Within SevenNet-0 (machine-learned potential), SnZn5Si (P4/mmm) is found to have an E_f of 0.13 eV/atom.

Within r2SCAN, Ag2La2Ca2SeS5 (Cm) is found to have an E_f of -1.81 eV/atom.

Within r²SCAN+rVV10, InAl4N2P3 (R3m) is found to have an E_f of -0.63 eV/atom.

Within r²SCAN+D3(BJ)-ATM, ScNa3P2O8 (C2/m) (remark: doubtful: it includes the strain energy of another functional's geometry) is found to have an E_f of -2.78 eV/atom.

Within HSE06, SrRaSTe (R3m) (remark: doubtful: it includes the strain energy of another functional's geometry) is found to have an E_f of -2.01 eV/atom.

Within LDA, InAuTe4 (C2/m) (remark: doubtful: it includes the strain energy of another functional's geometry) is found to have an E_f of -0.13 eV/atom.

Within PET-OMat-S (machine-learned potential), Co2CuAl (I4/mmm) is found to have an E_f of -0.14 eV/atom.

Al2MgBaSi (Imm2) was studied in PET-MAD-S 1.6 (machine-learned potential), where its E_f equals -0.30 eV/atom.

Within PBEsol, Sc3CdN (Pm-3m) is found to have an E_f of -1.08 eV/atom.

ZnHg3S2Se2 (Cmm2) was studied in LDA, where its E_f equals -0.37 eV/atom.

Within PBEsol, Al3Ir2Rh (P4/mmm) is found to have an E_f of -0.98 eV/atom.

Ga2InAs3 (Imm2) was studied in PBEsol, where its E_f equals -0.26 eV/atom.

CoRu2 (P-62m) was studied in PBEsol, where its E_f equals 0.09 eV/atom.

Within r2SCAN, ZnCu2GeS2Se2 (Fmm2) is found to have an E_f of -0.50 eV/atom.

Ag2RuSc3 (P4/mmm) was studied in WC, where its E_f equals -0.45 eV/atom.

LaIrSb (I41md) was studied in r²SCAN+rVV10+SOC (remark: doubtful: it includes the strain energy of another functional's geometry), where its E_f equals -0.94 eV/atom.

Al2Ga5InAs8 (R3m) was studied in r2SCAN, where its E_f equals -0.48 eV/atom.

CoZr5 (P4/mmm) was studied in PET-OMat-S (machine-learned potential), where its E_f equals -0.08 eV/atom.

Al2ScYN4 (P4mm) was studied in RPA@r²SCAN, where its E_f equals -1.50 eV/atom.

Within PBEsol, BaAg2Si2 (I4/mmm) is found to have an E_f of -0.32 eV/atom.

Within PET-OMat-S (machine-learned potential), Cd4STe3 (C2/m) is found to have an E_f of -0.32 eV/atom.

Within optPBE-vdW, Mo2WTa (Cmmm) is found to have an E_f of -0.07 eV/atom.

Ag2MgGeSe4 (I-42m) was studied in r2SCAN, where its E_f equals -0.53 eV/atom.

WGe3O8 (Immm) was studied in LDA (remark: doubtful: it includes the strain energy of another functional's geometry), where its E_f equals -2.02 eV/atom.

Within vdW-DF2, TiCs2Cl4Br2 (C2/m) is found to have an E_f of -2.03 eV/atom.

Within PET-MAD-S 1.6 (machine-learned potential), Sr2Mg2Ag2Si3Ge (C2) is found to have an E_f of -0.41 eV/atom.

Au3NbSe2Te2 (Cmm2) was studied in PBEsol, where its E_f equals -0.27 eV/atom.

Within HSE06, Ir4PtAl5 (P4/mmm) (remark: doubtful: it includes the strain energy of another functional's geometry) is found to have an E_f of -1.15 eV/atom.

Mg2Pb2S3Se (Pmm2) was studied in TM, where its E_f equals -0.79 eV/atom.

HgI2Cl (P1) was studied in PET-MAD-S 1.6+D3(BJ) (machine-learned potential), where its E_f equals -0.60 eV/atom.

Within r2SCAN, FeInF6 (P-1) is found to have an E_f of -2.70 eV/atom.

Within SevenNet-l3i5 (machine-learned potential), fluorite-type PtAl2 (Fm-3m) is found to have an E_f of -0.92 eV/atom. Measurements on it find a formation enthalpy of -252 kJ/mol (quoted from the de Boer and Pretorius compilations).